CdZnGe2N4 (I-4) was studied in HSE06, where its calculated Eg (direct) equals 2.48 eV.

Sr2ScAlO5 (Ima2) was studied in r2SCAN, where its calculated band gap equals 3.88 eV.

A (331) slab of 3C-SiC (F-43m) was studied in r2SCAN+rVV10 (remark: may be polar), where its specific surface energy equals 3.96 J/m². Measurements on SiC (hexagonal, P63mc) find a mean surface energy of 3 J/m².

Within HSE06, Cs7Zn12GaSe16 (P1) is found to have a calculated Eg^SOC of 3.12 eV.

Sc4Se3SCl4 (Pm) was studied in DD-RSH-CAM with spin-orbit coupling, where its offset of the lowest direct gap above the band gap calculated with DD-RSH-CAM equals 0.02 eV.

Within r2SCAN+rVV10, Cs2InBr5 (Pnma) is found to have a net magnetic moment μ of 0.00 μ_B/atom.

Within r2SCAN, full-Heusler Ni2HfSn (Fm-3m) is found to have a ρ_calc of 11.40 g/cc, an energy relative to competing phases of 71 meV per atom, a cohesive energy of the solid of 5.21 eV/atom and a DOS(EF) of 0.47 per eV per atom. Experimentally, it has a density of 11.35 g/cm³ (AlCu2Mn type, powder, X-ray density).

Within HSE06 with spin-orbit coupling, BaSnAs2 (I4/mcm) is found to have a minimum direct gap minus fundamental gap from HSE06 with spin-orbit coupling of 1.12 eV and a SOC-induced band gap narrowing (HSE06) of 0.15 eV.

Within r2SCAN+rVV10, the (001) surface of Ag2HgGeTeS3 (Cm) is found to have a specific surface energy of 0.41 J/m².

Ba3HgSnSe2S2F4 (C222_1) was studied in r2SCAN, where its E_f equals -2.45 eV/atom.

SrCuSF (P4/nmm) was studied in r2SCAN, where its E_f equals -2.31 eV/atom.

Sr3In (Fm-3m) was studied in r2SCAN, where its net magnetic moment μ equals 0.00 μ_B/atom.

Within r2SCAN, PdGaGe (F-43m) is found to have a net magnetic moment μ of 0.00 μ_B/atom.

Within r2SCAN, PrNiIn (P-62m) (remark: 4f moments left out) is found to have a net magnetic moment μ of 0.00 μ_B/atom.

Within r2SCAN+rVV10, Ti2Cd2B3 (R-3m) is found to have a bulk modulus K of 144 GPa.

Ta4Zn (P21/m) was studied in r2SCAN, where its E_f equals 0.03 eV/atom.

Within r2SCAN, Ag3CdGa2Te6 (Pm) is found to have a cell volume per atom of 31.6 Å³/atom.

Within r2SCAN+rVV10, TiS (Pmmn) is found to have a cell volume per atom of 14.7 Å³/atom. Experimentally, TiS (R-3m) has a volume of 14.86 Å³/atom (diffraction).

A (21-30) slab of Au2InBi2 (P6_3/mmc) was studied in r2SCAN+rVV10, where its workfunction equals 4.23 eV.

ThGe3 (Cmcm) was studied in r2SCAN, where its E_f equals -0.44 eV/atom.

ordered CoGa0.75Al0.25 (I4/mmm) was studied in r2SCAN, where its shear modulus equals 99 GPa and its Young's modulus E equals 252 GPa.

Al4SiC4 (Pnma) (start: r²SCAN) was studied in GW (G0W0@r2SCAN), where its calculated band gap equals 2.32 eV. In experiments on Al4SiC4 (hexagonal wurtzite-type Al4SiC4, P63mc), the band gap is 2.5 eV (phase modulated spectroscopic ellipsometry).

OsPt3Si2 (P-4m2) was studied in r2SCAN, where its net magnetic moment μ equals 0.00 μ_B/atom.

Within RPBE, a (001) slab of NiBi4 (P4/nbm) is found to have a DFT (RPBE) adsorption energy for O* of 1.36 eV, a *OOH adsorption energy ΔE from RPBE of 4.19 eV and a RPBE ΔΔE_ads (O − OOH) of -2.83 eV.